First-principles data

Task: estimate the HSE06 result for Pb<sub>3</sub>P<sub>2</sub>O<sub>8</sub> (C2/m, no. 12) (remark: doubtful: it includes the strain energy of another functional's geometry).
Answer: energy of formation -1.97 eV/atom
As measured, Pb3P2O8 (C2/c) has a formation enthalpy of -620.3 kcal/mol (single crystal, 298 K).

Task: estimate the PBEsol result for Cu<sub>7</sub>Ni<sub>5</sub> (P3m1, no. 156) (at 4.5 GPa).
Answer: volume 10.7 Å³/atom

Q: What does PBEsol give for NbGeSi2O8 (Pm, No. 6)?
A: The density of states within about 0.4 eV of the Fermi level is 0.108 states/eV per atom.

Task: estimate the HSE06 result for FeTlSe<sub>2</sub> (C2/m, no. 12) (-3% uniaxial strain along [010], other dimensions held) (remark: not the ground state; doubtful: it relaxed to a cell whose proportions differ from the given one's by over 8%).
Answer: computed band gap 0.00 eV
As measured, unstrained FeTlSe2 (C2/m) has a band gap of 0.68 eV (electrical conductivity vs temperature).

Q: What does SevenNet-l3i5 (machine-learned potential) give for RuCrP (Pnma, no. 62) (+2.4% biaxial strain in the (001) plane)?
A: The volume is 13.5 Å³/atom.

Q: What does PBEsol give for PtFeBa<sub>2</sub>O<sub>6</sub> (Fm-3m, no. 225) (-0.8% biaxial strain in the (110) plane)?
A: The volume is 12.5 Å³/atom.

Task: estimate the TPSS result for TiZr<sub>3</sub>Sb<sub>2</sub>As<sub>2</sub> (P-3m1, no. 164) (P3m1 order with 5% unlike pairs) (remark: doubtful: a label or description may not fit the structure that was computed).
Answer: density of states within about 0.4 eV of the Fermi level 0.380 states/eV per atom

Q: What does MS-PBEl give for Zn<sub>2</sub>Co<sub>5</sub>Fe (I4/mmm, no. 139)?
A: The net moment is 1.31 μB/atom.

Q: What does rev-vdW-DF2 give for HfO<sub>3</sub> (Cmcm, no. 63)?
A: The volume is 11.7 Å³/atom.

Q: What does r²SCAN give for C<sub>10</sub>H<sub>20</sub>MgO<sub>12</sub> (P-1, no. 2) (at 1 GPa)?
A: The mean electron mass is 2.01 m_e.

Task: estimate the r2SCAN0 result for InSeCl7 (P1).
Answer: computed band gap 5.22 eV

Task: estimate the r²SCAN result for Co<sub>2</sub>NbTaSi<sub>4</sub> (P-4m2, no. 115).
Answer: energy of formation -0.20 eV/atom

Task: estimate the B1WC result for GaInCu<sub>2</sub>Te<sub>4</sub> (Fmm2, no. 42).
Answer: computed band gap 0.84 eV
In experiments on GaInCu2Te4 (alloy, I-42d), the band gap is 1.27 eV (film, optical absorption).

Q: What does r²SCAN give for Al<sub>5</sub>FeMn<sub>4</sub> (P4/mmm, no. 123)?
A: The density of states within about 0.2 eV of the Fermi level is 0.625 states/eV per atom, the spin polarisation near the Fermi level is -50.55 % and the largest spin moment on one atom is 2.661 μB.

Task: estimate the r²SCAN result for Co<sub>2</sub>TaB<sub>4</sub> (Immm, no. 71).
Answer: energy of formation -0.48 eV/atom

Task: estimate the r²SCAN result for SnPb3STe3 (P3m1).
Answer: volume 40.7 Å³/atom

Q: What does TASK give for C3H6N8O6 (P-1) (at 2 GPa) (remark: doubtful)?
A: The mean electron mass is 9.14 m_e.

Q: What does r²SCAN give for Mg5NiIn (P4/mmm)?
A: The energy of formation is -0.09 eV/atom.

Task: estimate the r²SCAN result for CuSe (I4/m, no. 87) (on the lattice of AuSe).
Answer: mean distance to the nearest neighbour 2.376 Å and mean distance from the Cu site to its 4 nearest neighbours 2.547 Å

Q: What does r²SCAN give for Co7Al (Fm-3m)?
A: The density of states within about 0.2 eV of the Fermi level is 0.671 states/eV per atom, the spin polarisation near the Fermi level is -61.85 % and the largest spin moment on one atom is 1.874 μB.

Task: estimate the LDA result for Nb7Sn (I4/mmm).
Answer: density of states within about 0.2 eV of the Fermi level 1.213 states/eV per atom

Q: What does GAM give for AlLuZnTe<sub>4</sub> (I-4, no. 82)?
A: The mean electron mass is 0.47 m_e.

Q: What does PBEsol give for KCoC4O4 (I-4)?
A: The energy of formation is -0.82 eV/atom.

Q: What does r²SCAN give for La6Sn3O2 (I4/mmm)?
A: The lattice constant a is 4.920 Å, the lattice constant c is 26.54 Å, the density is 6.314 g/cm³, the mean distance to the nearest neighbour is 2.723 Å, the shortest distance from La to its first shell of neighbours is 2.450 Å and the longest distance from La to its first shell of neighbours is 2.522 Å.

Task: estimate the r²SCAN result for Ni<sub>2</sub>Mn<sub>3</sub>Cr (Amm2, no. 38) (remark: doubtful: two programs disagree under PBEsol).
Answer: extinction coefficient at 589 nm 5.604 and extinction coefficient at 193 nm 2.220

Task: estimate the LDA result for RuNiAg5Al (Pmm2).
Answer: net moment 0.07 μB/atom

Task: estimate the SCAN+rVV10 result for C22F14 (C2/m) (remark: doubtful: it includes the strain energy of another functional's geometry).
Answer: energy of formation -0.62 eV/atom

Q: What does GAM give for GeSn<sub>8</sub>C (Cm, no. 8)?
A: The density of states within about 0.2 eV of the Fermi level is 0.150 states/eV per atom.

Q: What does MGGAC give for NiPt<sub>2</sub>CoFe<sub>2</sub> (P4mm, no. 99)?
A: The net moment is 1.62 μB/atom.

Task: estimate the GAM result for Pb3Nb2TiO9 (P-3m1).
Answer: energy of formation -1.77 eV/atom

Q: What does PBEsol give for RhRu<sub>3</sub>Ni<sub>2</sub>Pt<sub>2</sub> (I4mm, no. 107)?
A: The volume is 13.1 Å³/atom.

Q: What does r²SCAN give for Zn<sub>3</sub>CdO<sub>4</sub> (Cm, no. 8)?
A: The volume is 12.9 Å³/atom.